Computed values

Crystal, Space group, System, Theory, Remark, Result, experimental value
ScPdSb, Imm2, "at a (110) biaxial strain of +0.75%, indices referred to the ordered structure's axes", DFT-PBEsol, -, lattice constant a 4.424 Å; lattice constant b 4.482 Å; lattice constant c 6.339 Å, -
(010) ordered MgSe0.75Te0.25 surface, Cm, t_film = 4.3 Å, DFT-PBEsol, -, surface energy 0.38 J/m², -
HfZr2CN2, Imm2, "(010) surface, 6.9 Å film", DFT-PBE, -, work function 2.55 eV, -
(001) Ga2Al2GeO8 surface, C2/m, t_film = 22.9 Å, r2SCAN+D3(BJ), -, electron affinity 4.80 eV, -
rock-salt ZnO, Fm-3m, "(110) surface, 10.7 Å film", DFT-PBE, -, surface energy 1.41 J/m², -
alpha-cristobalite SiO2, -, -, rigid-ion Morse (force field), -, volume 13.3 Å³ per atom, "volume 14.27 Å³/atom (296 K, diffraction)"
MgCd2Zn2Te5, Imm2, "(010) surface, 4.5 Å film", DFT-r2SCAN, -, electron affinity 3.13 eV, -
ordered Al0.5In0.5P, P-4m2, -, DFT (LDA), -, computed band gap 1.49 eV, "Al0.5In0.5P (zincblende random alloy, F-43m): smallest direct gap 2.6 eV (film, low-temperature optical absorption)"
HfTiSi2O8, Imm2, -, r2SCAN+rVV10, -, mean electron mass 2.14 electron masses, -
Hf5C2N3, R-3m, -, PET-OMAD-S (machine-learned potential), -, shear modulus (Hill average) 166.6 GPa; Young's modulus (Hill average) 408.6 GPa; elastic constant C11 462.3 GPa; elastic constant C12 130.4 GPa; elastic constant C13 156.8 GPa; elastic constant C33 428.0 GPa, -
Rb2PdTe2, Immm, "(100) surface, 6.0 Å film", DFT (LDA), -, surface energy 0.63 J/m², -
HfTeSe, P3m1, "Cl substituting for Se, 1 in 9", LAK, doubtful: it includes the strain energy of another functional's geometry, substitution energy -0.36 eV, -
zinc blende GaP, -, -, DFT-r2SCAN, doubtful: it includes the strain energy of another functional's geometry, energy of formation -0.51 eV per atom, formation enthalpy -102 kJ/mol (cubic)
KSn2AsBr2, P-6m2, -, DFT-HSE06, "doubtful: the step to a band edge, which was taken from another method's bands, may not hold here", computed gap between filled and empty levels 0.000 eV, -
ordered Hf0.25Zr0.75O2, P1, -, MACE-MPA-0 (machine-learned potential), -, bulk modulus 200 GPa, -
rhombohedral SbI3, -, -, GW (G0W0@PBEsol), -, computed band gap 2.71 eV, band gap 2.2 eV
FeCoNi, -, "(010)-oriented film, ~9 Å thick, indexed on the ordered crystal's axes", DFT-PBEsol, -, net moment 1.67 μB per atom, -
zinc-blende GaSb, F-43m, "neutral Sb-on-Ga antisite, 32-atom cell", DFT-r2SCAN, "doubtful: the moment doesn't fit the electron count, so bands are partly filled on this k-mesh", net spin moment of the cell 0.976 μB; largest spin moment on one atom 0.064 μB, -
Cu3In2GaS3Se3, P31m, -, DFT-PBEsol, -, volume 21.8 Å³ per atom, -
Cr2SbBr2I, Pmm2, "nanosheet, 2 layers thick", HSE03, doubtful: this k-mesh is coarse for a metal, work function 5.47 eV, -
hexagonal La2O3, P-3m1, "(0001) surface, 18.6 Å film", revPBE, doubtful: it includes the strain energy of another functional's geometry, surface energy 0.49 J/m², -
ordered Zr0.25Ti0.75Si, Pm, "neutral Zr antisite on the Ti site (ZrTi) (site 2 of 3), 32-atom supercell", DFT-PBE, -, mean outward shift of the defect site's first shell of neighbours 0.053 Å; largest shift of a host atom 0.073 Å, -
NiAg3, Pm-3m, "(111) surface, 9.2 Å film", PET-OMat-S (machine-learned potential), -, surface energy 0.90 J/m², -
TlBiSeTe, R3m, "(11-20) surface, 6.6 Å film", DFT-PBEsol, -, computed smallest direct gap 0.372 eV, -
orthorhombic Ag3Sn, -, -, DFT-PBE, -, volume 19.4 Å³ per atom, volume 18.49 Å³/atom (diffraction)
Ta5NbO15, P1, -, DFT-PBEsol, -, energy of mixing from Ta2O5 and Nb2O5 in the Cm structure 1.751 meV/atom, -
(100) PrNi2B2C surface, I4/mmm, t_film = 7.2 Å, DFT-PBEsol, -, net moment 0.36 μB per atom, -
Hf4S3TeSe4, -, sheet, DFT-PBE, -, energy of mixing from Hf4S3Se5 and Hf4S3Te5 as such sheets 2.441 meV/atom, -
beta-InSe, -, "nanosheet, 2 layers thick", DFT (LDA), -, computed smallest direct gap 1.119 eV, "bulk InSe (P63/mmc): band gap 1.34 eV (single crystal, 17 K, optical absorption edge)"
(001) Ag2Al3 surface, C2/m, t_film = 5.0 Å, RPBE, -, work function 4.00 eV, -
orthorhombic MgSiN2, Pna2_1, "C on the N site (CN) (site 1 of 2), site fraction 1/16", DFT-PBEsol, -, substitution energy 4.43 eV, -
Al7Te10, R32, "neutral Li interstitial, 34-atom cell, Te-rich", DFT (LDA), doubtful: it includes the strain energy of another functional's geometry, defect formation energy -0.76 eV, -